Simulation summary

Crystal	Space group	Case	Theory	Remark	Result	experiment
TiC	P-6m2	-	PBE	-	density of states within about 0.2 eV of the Fermi level 0.205 states/eV per atom; mean Fermi velocity 2.649 10⁵ m/s; energy relative to the rocksalt structure 680.2 meV/atom	-
NaSb2	Fd-3m	-	PBEsol	doubtful	density of states within about 0.2 eV of the Fermi level 0.782 states/eV per atom	-
NbSbCl	R3m	-	LDA	-	density of states within about 0.2 eV of the Fermi level 0.516 states/eV per atom; mean Fermi velocity 4.285 10⁵ m/s	-
α-Sn	-	-	PBE	-	density of states within about 0.2 eV of the Fermi level 0.088 states/eV per atom; shear modulus (Hill average) 19.83 GPa; Young's modulus (Hill average) 50.19 GPa; elastic constant C11 54.59 GPa; elastic constant C12 26.26 GPa; elastic constant C44 24.84 GPa	C11 69 GPa (inelastic neutron scattering), C12 29 GPa (diamond), C44 36.2 GPa (inelastic neutron scattering); Sn (I41/amd): shear modulus 20.8 GPa; Sn (β, I41/amd): Young's modulus 50 GPa
rock-salt ZrN	Fm-3m	at 6 GPa	PBE	-	density of states within about 0.2 eV of the Fermi level 0.320 states/eV per atom; mean Fermi velocity 10.48 10⁵ m/s	-
CsCl-type VFe	-	-1.5% biaxial strain in the (001) plane, other dimensions held	PBEsol	-	density of states within about 0.2 eV of the Fermi level 1.356 states/eV per atom; mean Fermi velocity 2.785 10⁵ m/s; spin polarisation near the Fermi level 61.60 %; largest spin moment on one atom 0.824 μB; energy relative to the unstrained cell 8.504 meV/atom; mean in-plane stress, positive in tension -8.033 GPa	unstrained VFe (Pm-3m): ordered moment 0.91 μB (for Fe, ordered alloy, average Fe moment)
MgAuGa	P-62m	+1% biaxial strain in the (11-20) plane	LDA	-	density of states within about 0.2 eV of the Fermi level 0.303 states/eV per atom	-
PtCu2	P-3m1	on the lattice of PtNi2	r2SCAN	-	density of states within about 0.2 eV of the Fermi level 0.312 states/eV per atom; mean Fermi velocity 9.193 10⁵ m/s	-
Nb3VC2N2	P3m1	-	PBEsol	-	density of states within about 0.2 eV of the Fermi level 0.576 states/eV per atom	-
TaNbSe5	I4mm	-	RPBE	-	density of states within about 0.2 eV of the Fermi level 0.523 states/eV per atom	-
SnTe	Fm-3m	on the lattice of GeTe	PBEsol	doubtful	density of states within about 0.2 eV of the Fermi level 0.130 states/eV per atom	-
BaNbO3	Pm-3m	at 20 GPa	LDA	-	density of states within about 0.2 eV of the Fermi level 0.217 states/eV per atom	-
LaFePtSi2	I-4m2	-	PBEsol	-	density of states within about 0.2 eV of the Fermi level 0.567 states/eV per atom	-
WMo	R-3m	at 6 GPa	WC	-	density of states within about 0.2 eV of the Fermi level 0.750 states/eV per atom; mean Fermi velocity 6.983 10⁵ m/s	-
TiMo3N4	P-6m2	+3% biaxial strain in the (11-20) plane	r2SCAN	-	density of states within about 0.2 eV of the Fermi level 0.426 states/eV per atom; energy relative to the unstrained cell 39.05 meV/atom; mean in-plane stress, positive in tension 20.27 GPa	-
HfVO4	R-3m	on the lattice of HfSnO4	PBEsol	-	density of states within about 0.2 eV of the Fermi level 0.542 states/eV per atom; spin polarisation near the Fermi level 100 %; largest spin moment on one atom 1.149 μB	-